{"formula": "Rh2In9", "sg": "P21/c", "case": "(001) surface, 14.5 Å film", "xc": "DFT-PBEsol", "work function Φ [eV]": 4.15}
{"formula": "platinum phosphide Pt5P2", "sg": "C2/c, no. 15", "xc": "DFT-PBEsol", "mean atomic volume [Å³/atom]": 15.2}
{"formula": "Mg2Pd5Ag4Au intermetallic", "sg": "Cm, no. 8", "xc": "DFT-r2SCAN", "mean atomic volume [Å³/atom]": 16.1}
{"formula": "pyrochlore Pt2Bi2O7", "case": "As_Bi, 1 in 8", "xc": "DFT-HSE06", "calculated max. energy gap near EF [eV]": 1.990, "calculated E_gap (HOMO-LUMO) [eV]": 1.990}
{"formula": "Föppl-structure LiO", "case": "As_O, 2.78% As", "xc": "DFT-r2SCAN", "total spin moment ms of the cell [Bohr magnetons]": 1, "maximum local spin moment [Bohr magnetons]": 0.169}
{"formula": "neptunium selenide Np2Se5", "sg": "P42/nmc, no. 137", "case": "(001) facet, 5.2 Å film", "xc": "DFT-PBEsol", "remark": "doubtful: the k-mesh, or the interpolation on it, may be too coarse", "magnetic moment per atom [μ_B/atom]": 1.05}
{"formula": "Co2AlGa", "sg": "Fm-3m", "xc": "DFT-PBEsol", "calculated band gap Eg [eV]": 0.00}
{"formula": "Y3Zn4Al7 intermetallic", "sg": "C2/m, no. 12", "case": "Ga_Zn (9-fold site), 1 in 12", "xc": "BEEF-vdW", "electronic DOS in a window of about ±0.4 eV centered on the Fermi energy [states/eV per atom]": 0.360}
{"formula": "Ag3SbTe4", "sg": "C2/m, no. 12", "case": "Po_Te (next to 4 Ag and 2 Sb), 1 in 12", "xc": "DFT-r2SCAN", "a-axis lattice constant [Å]": 11.77, "b-axis lattice constant [Å]": 8.467, "c [Å]": 4.360, "average distance from the impurity site to the 6 nearest atoms [Å]": 3.062, "volume change per atom [%]": 0.916}
{"formula": "chalcopyrite AlAgSe2", "case": "O_Se, 1 in 16", "xc": "TPSS", "remark": "doubtful: it includes the strain energy of another functional's geometry", "energy of substitution [eV]": -2.32}
{"formula": "CrRu3 intermetallic", "sg": "Pmmn, no. 59", "case": "(001) facet, 13.8 Å film", "xc": "mBEEF", "calculated band gap Eg [eV]": 0.00}
{"formula": "zinc aluminum gallium selenide Zn2Al3GaSe8", "sg": "R-3m, no. 166", "xc": "DFT-r2SCAN", "K0 [GPa]": 76}
{"formula": "Sr5CaZn4", "sg": "P4/mmm", "case": "(110) surface, 10.9 Å film", "xc": "rev-vdW-DF2", "electronic DOS in a window of about ±0.2 eV centered on the Fermi energy [states/eV per atom]": 1.006}
{"formula": "Sn2OFBr", "sg": "Cmme", "case": "(110) surface, 7.7 Å film", "xc": "HISS", "calculated band gap Eg [eV]": 2.90}
{"formula": "ThSi2-type YSi2(110)", "sg": "I41/amd, no. 141", "case": "5.5 Å film", "measured": "YSi2 (phase not stated): work function = 3.2 eV (thermionic emission)", "xc": "r²SCAN+SOC", "work function Φ [eV]": 3.89}
{"formula": "strontium manganese fluoride SrMnF6", "sg": "R-3m, no. 166", "case": "Cl_F, 1 in 24", "xc": "SOGGA", "calculated max. energy gap near EF [eV]": 1.912, "calculated E_gap (HOMO-LUMO) [eV]": 1.912}
{"formula": "Zr3Rh2PdIn3 intermetallic", "sg": "P-62m, no. 189", "xc": "DFT-PBEsol", "electronic DOS in a window of about ±0.4 eV centered on the Fermi energy [states/eV per atom]": 0.524, "highest Gamma-point phonon wavenumber of the calculated cell [cm^-1]": 214.4}
{"formula": "PdAuIn2 intermetallic", "sg": "Fm-3m, no. 225", "case": "(110) facet, 9.4 Å film", "xc": "DFT-r2SCAN", "work function Φ [eV]": 4.40}
{"formula": "titanium sulfide TiS3", "sg": "P21/m, no. 11", "case": "Pb_S (site 3 of 3), 1 in 24", "measured": "undoped TiS3 (P21/m): band gap = 1.0 eV", "xc": "DFT-HSE06", "calculated max. energy gap near EF [eV]": 0.407, "calculated E_gap (HOMO-LUMO) [eV]": 0.407, "total spin moment ms of the cell [Bohr magnetons]": 2, "maximum local spin moment [Bohr magnetons]": 0.536}
{"formula": "strontium zinc phosphide SrZn2P2", "sg": "P-3m1, no. 164", "case": "Al_Zn, 1 in 12", "xc": "DFT (LDA)", "remark": "doubtful: it includes the strain energy of another functional's geometry", "energy of substitution [eV]": 0.06}
{"formula": "TiAgAl2 intermetallic", "sg": "P4mm, no. 99", "case": "neutral Va_Ag, 32-atom cell", "xc": "DFT-r2SCAN", "electronic DOS in a window of about ±0.4 eV centered on the Fermi energy [states/eV per atom]": 0.519}
{"formula": "rubidium sodium platinum fluoride RbNaPtF6", "sg": "P312, no. 149", "case": "neutral Ar_i, 27-atom cell", "xc": "DSH", "calculated max. energy gap near EF [eV]": 9.373, "calculated E_gap (HOMO-LUMO) [eV]": 9.373}
{"formula": "gadolinium chromium silicide GdCr2Si2", "sg": "I4/mmm, no. 139", "case": "(100) facet, 7.6 Å film", "xc": "DFT-r2SCAN", "remark": "doubtful", "γ_surf [J m-2]": 1.78}
{"formula": "In3SbS6(010)", "sg": "P21/m, no. 11", "case": "5.8 Å film", "xc": "DFT-r2SCAN", "E_vac − E_CBM [eV]": 4.83}
{"formula": "Zr3In2Al intermetallic", "sg": "P4/mmm, no. 123", "xc": "DFT-r2SCAN", "a-axis lattice constant [Å]": 3.113, "c [Å]": 13.03}
{"formula": "Pt3Ni intermetallic", "sg": "P-6m2, no. 187", "case": "neutral Va_Pt (next to 3 Ni and 9 Pt), 36-atom cell", "xc": "DFT-r2SCAN", "remark": "doubtful: the cells may be in different spin or electronic states, so their differences needn't come from the stated change", "average outward displacement of the defect's nearest neighbors [Å]": -0.039, "largest host-atom relaxation distance [Å]": 0.065}
{"formula": "In2NP", "sg": "Pmm2, no. 25", "xc": "HISS+SOC", "calculated E_gap (HOMO-LUMO) [eV]": 0.189}
{"formula": "MgScPd4Sn2", "sg": "R-3m", "case": "neutral Mg vacancy, 32-atom cell", "xc": "DFT-r2SCAN", "electronic DOS in a window of about ±0.4 eV centered on the Fermi energy [states/eV per atom]": 0.432}
{"formula": "V2Al3 intermetallic", "sg": "C2/m, no. 12", "case": "Ge_Al (14-fold site), 16.7% Ge", "xc": "DFT-r2SCAN", "a-axis lattice constant [Å]": 9.025, "b-axis lattice constant [Å]": 3.428, "c [Å]": 6.343, "average distance from the impurity site to the 14 nearest atoms [Å]": 2.848, "volume change per atom [%]": -0.787}
{"formula": "Pt2AuCu5 intermetallic", "sg": "I4/mmm, no. 139", "case": "Zn_Cu (next to 8 Cu and 4 Pt), 1 in 20", "xc": "r²SCAN+rVV10", "electronic DOS in a window of about ±0.4 eV centered on the Fermi energy [states/eV per atom]": 0.364}
{"formula": "Heusler AlCo2Ti", "sg": "Fm-3m, no. 225", "case": "Hg_Al, 1 in 8", "xc": "DFT-r2SCAN", "energy of substitution [eV]": 2.82}
{"formula": "Y3Ir2AgIn3 intermetallic", "sg": "P31m, no. 157", "case": "Pd_Ir, 1 in 6", "xc": "DFT-HSE06", "electronic DOS in a window of about ±0.4 eV centered on the Fermi energy [states/eV per atom]": 0.460}